Calculated properties

Crystal, Space group, Theory, V/N [Å^3/atom], lab value
orthorhombic IrAgSi2, "Pmn2_1, no. 31", PET-OMAD-S (machine-learned potential), 15.1, -
3R-moly disulfide, "R3m, no. 160", LDA, 16.9, volume 17.61 Å³/atom (diffraction)
NaLiNb2O6, R3, PBE, 11.7, -
monoclinic In2GaAlP3As, "Cm, no. 8", LDA, 23.2, -
Cd3Hg3S3Te2Se, P31m, RPBE, 31.7, -
Rb2SnI6, Fm-3m, PBEsol, 41.8, volume 43.36 Å³/atom (diffraction)
PtNiSiGe, P4mm, PET-OMat-S (machine-learned potential), 14.1, -
Ba3SrBi2, Immm, PBEsol, 41.9, -
tetragonal La2SOTe, "I-4m2, no. 119", SevenNet-0 (machine-learned potential), 26.3, -
monoclinic MgSn4Se3Te2, "Cm, no. 8", SevenNet-0 (machine-learned potential), 28.8, -
monoclinic HfW2MoN4, "Pm, no. 6", LDA, 10.2, -
cubic Y2ZnSe4, "Fd-3m, no. 227", PET-OMAD-S (machine-learned potential), 26.1, -
monoclinic GeSb2Te4 (GST-124), "C2/m, no. 12", r2SCAN, 29.9, -
triclinic NaAg3Ge2S6, "P1, no. 1", PBE, 23.7, -
Ba2ZnWO6, Fm-3m, WC, 13.3, volume 13.37 Å³/atom (diffraction)
orthorhombic Li4CuAgAu2O4, "Fmm2, no. 42", PBEsol, 12.6, -
trigonal MgZnSSe, "P3m1, no. 156", PET-MAD-S 1.6 (machine-learned potential), 22.8, -
hexagonal HfAl, "P-6m2, no. 187", PET-OMat-S (machine-learned potential), 19.6, -
elemental silicon-I, -, GFN1-xTB (tight binding), 22.0, "volume 20.02 Å³/atom (298 K, diffraction)"
monoclinic HfZrN2O, "Cm, no. 8", MACE-MPA-0+D3(BJ) (machine-learned potential), 12.0, -
layered LiRhO2, "R-3m, no. 166", SevenNet-l3i5 (machine-learned potential), 9.9, -
Al3InO6, R3, LDA, 9.3, -
monoclinic SnSiGeN4, "P2_1/m, no. 11", MACE-MPA-0+D3(BJ) (machine-learned potential), 13.1, -
monoclinic MgCdZn8Se10, "Pm, no. 6", r²SCAN+rVV10, 23.4, -
Al5Cu2Ni3, C2/m, SevenNet-0 (machine-learned potential), 13.3, -
zincblende gallium monophosphide, "F-43m, no. 216", PBE, 21.3, volume 20.24 Å³/atom (diffraction)
Ca3Au, Pnma, SevenNet-l3i5 (machine-learned potential), 32.9, volume 33.03 Å³/atom (diffraction)
face-centered cubic gold, -, PBEsol, 17.0, "volume 16.88 Å³/atom (293 K, diffraction)"
2H-molybdenum(IV) telluride, "P6_3/mmc, no. 194", rev-vdW-DF2, 25.4, volume 24.96 Å³/atom (diffraction)
LiCdPtSn, F-43m, PBEsol, 17.2, -
trigonal ZrSSe, "P3m1, no. 156", MACE-MPA-0+D3(BJ) (machine-learned potential), 23.4, -
hexagonal VReB4, "P-6m2, no. 187", MACE-MPA-0 (machine-learned potential), 8.9, -